DFT-HSE06 gives NaMgAsO4 [I-4] (at 10 GPa) a theoretical band gap of 6.24 eV.
DFT-HSE06 predicts that TlSrFCl2 [P2_1/m, no. 11] has a theoretical band gap of 5.17 eV.
DFT-HSE06 gives SnGe [P-3m1, no. 164] (at 2 GPa) a theoretical band gap of 0.00 eV.
WC predicts that Sr2BiSbO6 [R-3, no. 148] has a theoretical band gap of 2.26 eV.
DFT-HSE06 predicts that MgCuGaSe3 [Cm, no. 8] has a theoretical band gap of 1.35 eV.
Experiment gives MgZnO2 (alloy, P63mc) a band gap of 4.5 eV (film). DFT (LDA) gives MgZnO2 [P-6m2, no. 187] a theoretical band gap of 1.14 eV.
DFT-HSE06 gives BeZn3SeTe3 [Pmm2, no. 25] a theoretical band gap of 2.20 eV.
DFT-HSE06 gives MoRuSi [I4mm, no. 107] a theoretical band gap of 0.00 eV.
DFT-HSE06 predicts that AlAsO4 [Cmmm, no. 65] has a theoretical band gap of 3.53 eV.
DFT-r2SCAN gives In6P4SbAs [Cm, no. 8] (remark: doubtful: the gap is so narrow that the bands may be crossed or inverted) a theoretical band gap of 0.08 eV.
DSH predicts that KMgCuSe2 [P2/c, no. 13] (at 2 GPa) has a theoretical band gap of 4.19 eV.
rVV10+SOC gives TiCo2Al2 [I4/mmm] a theoretical band gap of 0.00 eV.
BEEF-vdW gives Ga2AlPAs2 [I-4m2] (-0.8% biaxial strain in the (001) plane) a theoretical band gap of 1.10 eV.
DFT-r2SCAN gives InGaSc4N6 [Cm, no. 8] a theoretical band gap of 1.96 eV.
DFT-r2SCAN predicts that LiLaNI [R3m, no. 160] (on the lattice of LiLaNBr) has a theoretical band gap of 2.41 eV.
Experiment gives unstrained BeS (F-43m) a band gap of 5.5 eV. QSGW predicts that zinc-blende BeS [F-43m] (-0.5% biaxial strain in the (111) plane) has a theoretical band gap of 4.95 eV.
Experiment gives HfO2 (amorphous) a band gap of 5.7 eV (electron energy loss spectroscopy). WC gives t-HfO2 a theoretical band gap of 4.72 eV.
DFT-HSE06 predicts that Mg2Cd3Se2Te3 [Imm2] has a theoretical band gap of 1.91 eV.
optB86b-vdW gives NaLi5TePo2 [Imm2, no. 44] a theoretical band gap of 2.12 eV.
DFT-PBEsol predicts that InGaBP3 [Imm2, no. 44] (on the lattice of InGaBAs3) has a theoretical band gap of 0.38 eV.
DD-RSH-CAM gives InGa2AlAs4 [Pmm2, no. 25] a theoretical band gap of 1.36 eV.
DFT-HSE06 predicts that La2Ni2Al [Immm, no. 71] has a theoretical band gap of 0.00 eV.
DFT (LDA) gives Cr2MoVN4 [P3m1, no. 156] (+0.8% biaxial strain in the (0001) plane) a theoretical band gap of 0.00 eV.
HISS predicts that BaYF5 [P4/mmm] has a theoretical band gap of 9.79 eV.
DFT-PBEsol gives BaScLiSSe2 [Cmcm, no. 63] (+2% biaxial strain in the (100) plane, other dimensions held) a theoretical band gap of 1.15 eV.
DD-PBE0 gives RbLiCdSe2 [I-4m2] (on the lattice of RbLiCdS2) a theoretical band gap of 2.82 eV.
Experiment gives unstrained RuAl (Pm-3m) a band gap of 0 eV (metallic, no gap). DFT-HSE06 predicts that RuAl [P4mm, no. 99] (on the lattice of AgAl) has a theoretical band gap of 0.00 eV.
evGW0@r2SCAN gives ScZn3InO6 [R3m, no. 160] (at 8 GPa) a theoretical band gap of 3.53 eV.
vdW-DF3-opt1 predicts that In5NP4 [R3m, no. 160] (-1.5% uniaxial strain along [0001]) has a theoretical band gap of 0.00 eV.
MS1 predicts that Ca5Bi2O2 [P4/mmm, no. 123] has a theoretical band gap of 0.89 eV.
BEEF-vdW gives NaScCu2Cl6 [R-3, no. 148] a theoretical band gap of 1.79 eV.
r2SCAN50 gives Cs2NaRhF6 [Fm-3m, no. 225] (+4.5% biaxial strain in the (001) plane, other dimensions held) a theoretical band gap of 8.79 eV.